Calculated properties

Calculations on a Cu-on-Mg substitution (5-fold site) in tetragonal B1 Mg3 N3 (P4/mmm) (1 in every 24 substituted) with DD-r2SCANH yield a computed maximum bandgap in the neighbourhood of the Fermi energy of 1.409 eV, a computed energy separation between the highest filled and lowest empty states of 0.000 eV and a largest atomic spin magnetic moment of 0.306 μ_B.
With r2SCAN-L, we obtain for triclinic Ag1 Ca2 O6 Te1 (P1) a density of states N(E) averaged over approximately EF ± 0.4 eV of 0.264 states/eV per atom.
Calculations on an atomically thin sheet of Ga6 S1 Se5 with r2SCAN (remark: doubtful) yield a VBM depth below vacuum of 6.1 eV.
With r2SCAN, we obtain for a Te-on-Se substitution in rhombohedral In1 Ni3 Se2 Sn1 (R-3m) (1 in every 8 substituted) a cell parameter a of 5.455 angstrom, a cell length c of 14.13 angstrom, a ⟨d⟩ from the doped site to its 3 NNs of 2.428 angstrom and a change in average atomic volume of 1.491 %.
Calculations on CuMoO4-III with PET-OMat-S (machine-learned potential) (remark: not the ground state) yield a V/N of 12 A^3/atom. Experimentally, it has a volume of 11.13 Å³/atom (diffraction).
Calculations on a (010) film of Ag5Sn (about 9 Å thick ({110} on the underlying cubic axes), with In for the outermost Ag) with PBEsol yield an average nearest-neighbor distance ⟨dNN⟩ of 2.889 angstrom, a geometric thickness (center to center of the outermost atoms) of 8.039 angstrom and a nearest-neighbour distance from a substitution site to the rest of the slab of 3.053 angstrom.
Calculations on Zn substituting for Bi (site 3 of 3) in Bi3InS6 (Cm) (1 in 9) with r2SCAN+rVV10 yield a cell parameter a of 6.795 angstrom, a cell length b of 3.917 angstrom, a cell length c of 18.70 angstrom, a ⟨d⟩ from the doped site to its 6 NNs of 2.990 angstrom and a change in average atomic volume of -1.908 %.
With PET-OMAD-S (machine-learned potential), we obtain for a (010)-oriented surface of orthorhombic Al1 Au2 Pd3 (Cmmm) (18.6 Å thick film) a surface formation energy of 1.6 J/m2.